Computed values

Q: What does SG4 give for ordered Zr<sub>0.5</sub>Ti<sub>0.5</sub>Si [Amm2]?
A: The density of states within about 0.2 eV of the Fermi level is 0.328 states/eV per atom, the mean Fermi velocity is 3.840 10⁵ m/s, the Drude plasma energy (mean over directions) is 3.244 eV and the resistivity times mean free path, ρλ (mean over directions) is 23.02 10⁻¹⁶ Ω m².

Task: estimate the BEEF-vdW result for 1T-niobium(IV) selenide (+3.6% [11-20]/[0001] shear strain).
Answer: density of states within about 0.2 eV of the Fermi level 0.641 states/eV per atom, mean Fermi velocity 4.258 10⁵ m/s, energy relative to the unstrained cell 0.582 meV/atom and shear stress 0.215 GPa

Q: What does rMS-RPBEl give for AgPt<sub>3</sub> [Pmmm]?
A: The density of states within about 0.2 eV of the Fermi level is 1.257 states/eV per atom and the mean Fermi velocity is 3.144 10⁵ m/s.

Q: What does r²SCAN+SOC give for beta-W-type Nb<sub>3</sub>In ((110) plane strained biaxially by +0.5%)?
A: The density of states within about 0.2 eV of the Fermi level is 1.446 states/eV per atom, the energy relative to the unstrained cell is -0.053 meV/atom and the mean in-plane stress, positive in tension is -0.158 GPa.

Task: estimate the r²SCAN+SOC result for La<sub>3</sub>Zn<sub>2</sub>Ga [P4/mmm] (+1.5% biaxial strain in (100), no Poisson relaxation).
Answer: density of states within about 0.2 eV of the Fermi level 1.056 states/eV per atom, energy relative to the unstrained cell 4.017 meV/atom and mean in-plane stress, positive in tension 1.575 GPa

Q: What does DFT-PBEsol give for Fe<sub>3</sub>Ge [Fm-3m] ((110) plane strained biaxially by +3%)?
A: The density of states within about 0.2 eV of the Fermi level is 0.805 states/eV per atom, the mean Fermi velocity is 2.856 10⁵ m/s, the spin polarisation near the Fermi level is -22.53 %, the largest spin moment on one atom is 2.578 μB, the energy relative to the unstrained cell is 23.08 meV/atom and the mean in-plane stress, positive in tension is 9.953 GPa.
As measured, unstrained Fe3Ge (Pm-3m) has an ordered moment of 2.2 μB (for Fe, magnetization and Mossbauer spectroscopy).

Q: What does DFT (LDA) give for IrPtAl<sub>2</sub> [Cmme]?
A: The density of states within about 0.2 eV of the Fermi level is 0.455 states/eV per atom.

Task: estimate the HISS result for TiMoRu<sub>2</sub> [Cmcm] (same cell size and shape as TiTaRu<sub>2</sub>).
Answer: density of states within about 0.2 eV of the Fermi level 0.519 states/eV per atom

Task: estimate the WC result for TaNb<sub>2</sub>HfN<sub>4</sub> [Pmm2].
Answer: density of states within about 0.2 eV of the Fermi level 0.393 states/eV per atom

Q: What does TPSS give for dicalcium cuprate (Ca<sub>2</sub>CuO<sub>3</sub>) [Immm] (+0.5% axial strain in the [001] direction)?
A: The density of states within about 0.2 eV of the Fermi level is 0.120 states/eV per atom.

Task: estimate the TPSS result for ScZrRuCo [P4mm] ((100) plane strained biaxially by -2.4%).
Answer: density of states within about 0.2 eV of the Fermi level 0.443 states/eV per atom and mean Fermi velocity 3.546 10⁵ m/s

Task: estimate the DFT-PBEsol result for V<sub>4</sub>Au [I4/m].
Answer: density of states within about 0.2 eV of the Fermi level 1.099 states/eV per atom, shear modulus (Hill average) 70.04 GPa, Young's modulus (Hill average) 188.2 GPa, elastic constant C11 290.2 GPa, elastic constant C12 157.7 GPa and elastic constant C13 159.1 GPa

Task: estimate the r²SCAN+SOC result for SrAuSi [P6<sub>3</sub>/mmc].
Answer: density of states within about 0.2 eV of the Fermi level 0.670 states/eV per atom

Q: What does optB88-vdW give for NiMoP<sub>2</sub> [P6<sub>3</sub>/mmc]?
A: The density of states within about 0.2 eV of the Fermi level is 0.320 states/eV per atom.

Task: estimate the DFT-r2SCAN result for Pt<sub>4</sub>NiAu [P4/mmm].
Answer: density of states within about 0.2 eV of the Fermi level 0.788 states/eV per atom, spin polarisation near the Fermi level -24.80 % and largest spin moment on one atom 1.075 μB

Q: What does SCAN give for VPd2Zn [P4/mmm] (on the lattice of VNi2Zn)?
A: The density of states within about 0.2 eV of the Fermi level is 0.418 states/eV per atom and the mean Fermi velocity is 5.334 10⁵ m/s.

Q: What does vdW-DF2 give for HfAu<sub>3</sub>S<sub>4</sub> [P-43m]?
A: The density of states within about 0.2 eV of the Fermi level is 0.978 states/eV per atom, the shear modulus (Hill average) is 7.52 GPa, the Young's modulus (Hill average) is 20.43 GPa, the elastic constant C11 is 43.68 GPa, the elastic constant C12 is 14.20 GPa and the elastic constant C44 is 4.62 GPa.

Q: What does DFT-r2SCAN give for Zr2N [Pnnm]?
A: The density of states within about 0.2 eV of the Fermi level is 0.443 states/eV per atom.

Q: What does DFT (LDA) give for ordered Mg<sub>0.6</sub>Zn<sub>0.2</sub>Cd<sub>0.2</sub> [Imm2] (under an applied pressure of 1.5 GPa)?
A: The density of states within about 0.2 eV of the Fermi level is 0.305 states/eV per atom.

Task: estimate the DFT-r2SCAN result for TiTaAl4 [Amm2].
Answer: density of states within about 0.2 eV of the Fermi level 0.390 states/eV per atom, Drude plasma energy (mean over directions) 4.544 eV and resistivity times mean free path, ρλ (mean over directions) 14.04 10⁻¹⁶ Ω m²

Task: estimate the DFT-PBEsol result for ordered ScSi<sub>0.5</sub>Ge<sub>0.5</sub> [Amm2].
Answer: density of states within about 0.2 eV of the Fermi level 0.504 states/eV per atom, mean Fermi velocity 4.410 10⁵ m/s, shear modulus (Hill average) 68.65 GPa, Young's modulus (Hill average) 168.6 GPa, Poisson's ratio (Hill average) 0.228 and longitudinal speed of sound in a polycrystal 6.673 km/s

Task: estimate the DFT-PBEsol result for CrRh<sub>2</sub> [P6<sub>3</sub>/mmc].
Answer: density of states within about 0.2 eV of the Fermi level 0.795 states/eV per atom

Q: What does PBEsol+SOC give for SrBaCu<sub>2</sub>As<sub>2</sub> [P-3m1]?
A: The density of states within about 0.2 eV of the Fermi level is 0.160 states/eV per atom.

Task: estimate the r²SCAN+SOC result for MgScZn [P-62m].
Answer: density of states within about 0.2 eV of the Fermi level 0.597 states/eV per atom

Task: estimate the rev-vdW-DF2 result for HfPd<sub>2</sub>Cu [I4/mmm].
Answer: density of states within about 0.2 eV of the Fermi level 0.379 states/eV per atom and mean Fermi velocity 5.384 10⁵ m/s

Q: What does BEEF-vdW give for MnFe<sub>2</sub>Rh [I4/mmm] (remark: doubtful: it relaxed to a cell whose proportions differ from the given one's by over 8%)?
A: The density of states within about 0.2 eV of the Fermi level is 1.062 states/eV per atom, the mean Fermi velocity is 3.070 10⁵ m/s, the spin polarisation near the Fermi level is -14.78 % and the largest spin moment on one atom is 3.255 μB.

Task: estimate the DFT-PBEsol result for Ti2VSn [P4/mmm] (on the lattice of Ti2TaSn).
Answer: density of states within about 0.2 eV of the Fermi level 0.903 states/eV per atom, mean Fermi velocity 2.725 10⁵ m/s, Drude plasma energy (mean over directions) 3.450 eV, Drude plasma energy (in the basal plane) 3.334 eV, Drude plasma energy (along c) 3.670 eV and resistivity times mean free path, ρλ (mean over directions) 13.11 10⁻¹⁶ Ω m²

Q: What does DFT-r2SCAN give for ScAlRh<sub>2</sub> [Fm-3m] (same cell size and shape as ScZrRh<sub>2</sub>)?
A: The density of states within about 0.2 eV of the Fermi level is 0.220 states/eV per atom and the mean Fermi velocity is 4.432 10⁵ m/s.

Task: estimate the TM result for GeSi8C [R3m].
Answer: density of states within about 0.2 eV of the Fermi level 0.073 states/eV per atom

Q: What does r²SCAN+D3(BJ) give for 1T-vanadium(IV) selenide [P-3m1] (+2% [0001] uniaxial strain, lateral dimensions fixed)?
A: The density of states within about 0.2 eV of the Fermi level is 0.515 states/eV per atom, the mean Fermi velocity is 1.752 10⁵ m/s, the spin polarisation near the Fermi level is 84.37 %, the largest spin moment on one atom is 1.308 μB, the energy relative to the unstrained cell is 0.952 meV/atom and the uniaxial stress, positive in tension is 0.711 GPa.

Task: estimate the r²SCAN+SOC result for SrPtGe<sub>3</sub> [I4mm] (under an applied pressure of 5 GPa).
Answer: density of states within about 0.2 eV of the Fermi level 0.290 states/eV per atom

Q: What does DFT-r2SCAN give for ZrMo<sub>2</sub>B<sub>2</sub> [I4/mmm] (same cell size and shape as ZrV<sub>2</sub>B<sub>2</sub>)?
A: The density of states within about 0.2 eV of the Fermi level is 0.268 states/eV per atom, the Drude plasma energy (mean over directions) is 6.385 eV, the Drude plasma energy (in the basal plane) is 6.595 eV, the Drude plasma energy (along c) is 5.943 eV, the resistivity times mean free path, ρλ (mean over directions) is 10.47 10⁻¹⁶ Ω m² and the resistivity times mean free path, ρλ (in the basal plane) is 10.05 10⁻¹⁶ Ω m².